Benchmark for HfRuSi (P-62m)

Lattice constant a. Calculations give 6.623 Å with DFT-r2SCAN. Measurements give 6.643 Å.

Lattice constant c. Calculations give 3.664 Å with DFT-r2SCAN. Experiment gives 3.646 Å.